We ran HSE06+D3 on C2H (R-3m) and found that its theoretical lowest direct bandgap is 4.82 eV, its crystal density is 2.31 g cm⁻³ and its energy relative to competing phases is 33 meV per atom.
We ran r²SCANh on KCa3NbN4 (I4_1/a) and found that its theoretical lowest direct bandgap is 2.89 eV and its crystal density is 3.12 g cm⁻³.
When MgCd2As2 (P-3m1) is calculated with HSE06, the theoretical lowest direct bandgap is 0.61 eV.
When wolframite-type nickel(II) tungstate is calculated with HSE06, the theoretical lowest direct bandgap is 3.92 eV. Measurements on NiWO4 (P2/c) find a smallest direct gap of 3.0 eV (nanostructure, UV-Vis-NIR absorbance).
We ran HSE06 on La2NICl2 (Ima2) and found that its theoretical lowest direct bandgap is 4.18 eV.
We ran r2SCAN on Na2PdO2 (Immm) and found that its theoretical lowest direct bandgap is 2.17 eV.
When Sb3AsO6 (P-1) is calculated with HSE06, the theoretical lowest direct bandgap is 4.04 eV.
We ran HSE06 on gallium sesquisulfide (C2/m) and found that its theoretical lowest direct bandgap is 1.72 eV. Measurements on Ga2S3 (Cc) find a band gap of 3.4 eV.
When Na3NXe (Pm-3m) is calculated with HSE06, the theoretical lowest direct bandgap is 0.68 eV.
We ran HSE06 on SrCaBeN2 (P4/mmm) and found that its theoretical lowest direct bandgap is 1.74 eV.
When K3Na3(NO2)Br5 (P1) is calculated with r2SCAN, the theoretical lowest direct bandgap is 3.15 eV.
When Ba2GaSbO6 (Fm-3m) is calculated with HSE06, the theoretical lowest direct bandgap is 2.14 eV.
When K3Y(BO3)2 (Pnnm) is calculated with r2SCAN, the theoretical lowest direct bandgap is 3.75 eV.
We ran HSE06 on CaNiO3 (R-3) and found that its theoretical lowest direct bandgap is 3.00 eV.
When Cu4Mg3Ta2O10 (C2/m) is calculated with HSE06, the theoretical lowest direct bandgap is 3.14 eV.
We ran HSE06 on NaLu(SeO4)2 (C2/m) and found that its theoretical lowest direct bandgap is 5.85 eV, its crystal density is 4.27 g cm⁻³ and its energy relative to competing phases is 13 meV per atom.
We ran HSE06 on Al3BC (P6_3/mmc) and found that its theoretical lowest direct bandgap is 2.35 eV.
We ran HSE06 on GaTeI (P3m1) and found that its theoretical lowest direct bandgap is 1.73 eV.
When Cs2Ge2Se5 (C2/c) is calculated with r²SCAN+rVV10, the theoretical lowest direct bandgap is 2.11 eV.
When NaY3SiS7 (P63) is calculated with HSE06, the theoretical lowest direct bandgap is 3.35 eV.
When AcTaO4 (I4_1/a) is calculated with HSE06, the theoretical lowest direct bandgap is 6.57 eV.
We ran HSE06 on YP12I3 (P21/m) and found that its theoretical lowest direct bandgap is 0.49 eV.
We ran HSE06 on Hg2ZnCl4 (Pnma) and found that its theoretical lowest direct bandgap is 3.28 eV.
We ran HSE06 on CsPdBr3 (Immm) and found that its theoretical lowest direct bandgap is 2.56 eV.
We ran HSE06 on cubic Na3PSe4 (I-43m) and found that its theoretical lowest direct bandgap is 2.09 eV.
When K4AuBO3 (P-6m2) is calculated with HSE06, the theoretical lowest direct bandgap is 2.38 eV.
When Li2SnTeO6 (R3) is calculated with HSE06, the theoretical lowest direct bandgap is 3.92 eV, the crystal density is 5.76 g cm⁻³ and the energy relative to competing phases is 24 meV per atom. In the lab, Li2SnTeO6 (Pnn2) shows a band gap of 4.0 eV.
We ran HSE06 on RbHgGeF6 (I4/mmm) and found that its theoretical lowest direct bandgap is 5.07 eV and its crystal density is 2.32 g cm⁻³.
When YInS2 (R-3m) is calculated with HSE06, the theoretical lowest direct bandgap is 2.60 eV.
We ran r²SCAN+rVV10 on LiYZnTe3 (Cmc21) and found that its theoretical lowest direct bandgap is 1.43 eV.
When ZrCl2 (P63/mmc) is calculated with HSE06, the theoretical lowest direct bandgap is 2.06 eV.
When BaCu2O2 (I4_1/amd) is calculated with HSE06, the theoretical lowest direct bandgap is 2.60 eV, the crystal density is 5.92 g cm⁻³ and the energy relative to competing phases is -51 meV per atom.